- tellurium(VI) oxide (TeO$_3$) (Pnnm): rVV10 (remark: without LO-TO splitting) top zone-centre optical mode 724 cm^-1
- ordered Cd$_{0.6}$Zn$_{0.4}$S (R3m): HSE06 calculated E$_{gap}$ 2.30 eV
- ScTaO$_2$ (R3m): HSE06 calculated E$_{gap}$ 0.00 eV
- W$_2$MnS$_4$Se$_2$ (P3m1): rVV10 (remark: not the ground state) density of states N(E) averaged over approximately E$_F$ ± 0.2 eV 0.240 states/eV per atom, spin polarization around the Fermi energy 76.04 %, highest spin moment of any atom 1.221 μ_B
- MgSc$_2$CSn (P4/mmm): PBEsol ρλ figure of merit for basal-plane transport 74.56 10⁻¹⁶ Ω m², product of resistivity and electron mean free path along the c direction 51.81 10⁻¹⁶ Ω m², Poisson's ratio (Voigt–Reuss–Hill average) 0.172, longitudinal acoustic velocity (polycrystalline average) 6.712 km/s, aggregate shear-wave velocity V$_S$ 4.223 km/s, θ$_D$ from elastic constants 531.3 K
- ordered Hf$_{0.5}$Zr$_{0.5}$Mo$_2$ (F$\bar{4}$3m): TPSS density of states N(E) averaged over approximately E$_F$ ± 0.2 eV 0.542 states/eV per atom
- α-zirconium monosilicide: r²SCAN electron-phonon coupling constant λ 0.152, electron mean free path at room temperature 16.55 nm
- GaBP2 (P3m1), +1.5% biaxial strain in the (0001) plane: revTPSS mean atomic volume 16.1 Å³/atom
- SnPtS$_2$Te$_2$ (P3m1): rVV10 (remark: doubtful: it relaxed to a cell whose proportions differ from the given one's by over 8%) elastic constant C$_{33}$ 39.40 GPa, elastic constant C$_{44}$ 10.92 GPa, Poisson's ratio (Voigt–Reuss–Hill average) 0.363
- NaLi$_2$Lu$_3$S$_6$ (C2/m): r²SCAN average bond length from Li to its 6 closest atoms 2.756 angstrom, average bond length from Na to its 6 closest atoms 2.795 angstrom
- TiPt$_4$Al$_3$ (P4/mmm): HSE06 calculated E$_{gap}$ 0.00 eV
- MoRh$_5$ (P$\bar{6}$2m): AM05 (remark: doubtful: it includes the strain energy of another functional's geometry) E$_{form}$ -0.17 eV/atom
- Si$_5$C (P3m1), constrained to the Ge$_5$C lattice: LDA minimum optical phonon frequency ω$_{min}$ at the Γ point (imaginary modes negative) 114.8 cm^-1
- Al$_2$SnSi$_3$O$_{11}$ (P1): SevenNet-l3i5+D3(BJ) (machine-learned potential) E$_{form}$ -2.58 eV/atom
- Hf$_5$BN$_4$ (I4/m), under 6 GPa: PET-MAD-S 1.6 (machine-learned potential) (remark: without LO-TO splitting) top zone-centre optical mode 701 cm^-1
- CaMgAsCl (R-3m): r²SCAN+D3(BJ) mean atomic volume 24.2 Å³/atom
- magnesium boronitride (Mg$_3$BN$_3$) (P4/mmm), -2.4% strain applied along the [110] axis: rSCAN mean atomic volume 10.5 Å³/atom; vs measured: unstrained Mg3BN3 (P63/mmc): volume 12.46 Å³/atom (diffraction)
- Ti2TaAl3 (P2/m): HSE06 density of states N(E) averaged over approximately E$_F$ ± 0.2 eV 0.492 states/eV per atom
- BaB$_2$PbO$_6$ (R$\bar{3}$), +3% isotropic strain within the (10$\bar{1}$0) plane: MACE-MPA-0 (machine-learned potential) mean atomic volume 14.8 Å³/atom
- MgCdHg$_2$Se$_4$ (Pm), constrained to the MgCdHg$_2$S$_4$ lattice: DD-r²SCANH+SOC (remark: doubtful: a control may not isolate what it is meant to, or may not be quite as described) calculated E$_{gap}$ 1.69 eV
- Ba$_6$Sn$_2$PbGe$_3$ (C2): vdW-DF2 density of states N(E) averaged over approximately E$_F$ ± 0.4 eV 0.476 states/eV per atom
- BeSiSb$_2$ (I$\bar{4}$2d): PET-OMAD-S (machine-learned potential) bulk modulus K 59 GPa
- ordered InP$_{0.4}$As$_{0.6}$ (C2): r²SCAN calculated E$_{gap}$ 0.45 eV; vs measured: InP0.4As0.6 (alloy, F-43m): band gap 0.79 eV (film, 77 K, photoluminescence)
- Ga$_3$Al$_2$N$_4$P (R3m), (10$\bar{1}$0) in-plane biaxial strain of +1%, no out-of-plane cell relaxation: PBEsol minimum optical phonon frequency ω$_{min}$ at the Γ point (imaginary modes negative) 66.25 cm^-1